DFT results

Compound	Symmetry	expt.	Method	Remark	Calculated band gap [eV]
orthorhombic barium titanium telluride (Ba₃TiTe₅)	Imm2	-	r²SCAN+rVV10	-	0.00
rhombohedral Cs₂BaKrO₂	R3̄m	-	HSE06 hybrid DFT	-	1.46
tetragonal CdAlBSe₄	I4̄	-	GW (G0W0@r²SCAN)	-	3.34
rhombohedral tin fluoride (SnF₃)	R3̄	-	HSE06 hybrid DFT	-	4.44
Pb2I3Br	P3m1	-	HSE06 hybrid DFT	-	2.95
spinel CdGa₂O₄	Fd3̄m	band gap 3.5 eV (powder, diffuse reflectance)	evGW0	-	4.12
cubic intermetallic CeRe₂	Fd3̄m	-	GGA-PBE	-	0.00
KBrCl2	Pnma	-	DD-r²SCANH with spin-orbit coupling	-	5.04
monoclinic Ba₂GeS₄	P2₁/m	-	r²SCAN+rVV10	-	2.82
triclinic scandium tin oxide (Sc₄Sn₃O₁₂)	P1̄	-	HSE06 hybrid DFT	-	4.78
CrVO4-type InPO₄	-	band gap 4.5 eV (orthorhombic)	GGA-PBEsol	-	2.52
α-BiB3O6	C2	band gap 4.55 eV (single crystal)	r2SCAN meta-GGA	-	4.42
Sm3Sc3Pd2Ag	P-62m	-	r2SCAN meta-GGA	4f levels left out	0.00
orthorhombic lead mercury fluoride (PbHg₂F₆)	Immm	-	r2SCAN meta-GGA	-	2.41
rhombohedral barium titanium fluoride (BaTiF₆)	R3̄m	-	DFT-LDA	-	4.56
trigonal zinc nickel fluoride (ZnNiF₆)	P312	-	HSE06 hybrid DFT	-	3.92
vacancy-ordered double perovskite Cs₂HfCl₆	-	optical gap 5.6 eV (powder, photoluminescence excitation maximum of the intrinsic 375 nm emission)	HSE06 hybrid DFT	-	5.53
RbAs4O6I	P6/mmm	-	DD-RSH-CAM with spin-orbit coupling	-	4.47
tetragonal aluminum protactinium oxide (AlPaO₄)	I4₁/a	-	r2SCAN meta-GGA	-	3.28
CdAlAsSe	R3m	-	r²SCAN+rVV10	-	1.63
tetragonal zinc selenide (ZnSe)	P4/nmm	ZnSe (F-43m): band gap 2.7 eV (bulk)	DD-RSH-CAM with spin-orbit coupling	-	3.16
cubic scandium nickel arsenide (ScNiAs)	F4̄3m	-	HSE06 with spin-orbit coupling	-	0.68
monoclinic PbP₂O₇	P2₁	-	HSE06 hybrid DFT	-	3.78
orthorhombic strontium tin selenide (Sr₃Sn₄Se₇)	Imm2	-	HSE06 hybrid DFT	-	1.07
orthorhombic yttrium bismuth oxide (Y₂Bi₄O₉)	C222	-	r2SCAN meta-GGA	-	0.86
trigonal gadolinium tin iodide (Gd₂SnI₂)	P3̄m1	-	HSE06+D3	-	0.15
monoclinic niobium vanadium sulfide (Nb₆VS₈)	P2/m	-	r2SCAN meta-GGA	-	0.00
rhombohedral Gd₃O₄Cl	R3̄m	-	r2SCAN meta-GGA	-	3.45
orthorhombic hafnium copper silicide (Hf₂CuSi₆)	Cmmm	-	r2SCAN meta-GGA	-	0.00
orthorhombic potassium tin oxide (K₂SnO₃)	Pnma	-	HSE06 hybrid DFT	-	3.94
trigonal Ba₂NH₃	P3m1	-	r2SCAN meta-GGA	-	2.00
hexagonal zinc aluminum rhodium oxide (ZnAl₂Rh₂O₇)	P6₃mc	-	TASK	-	2.14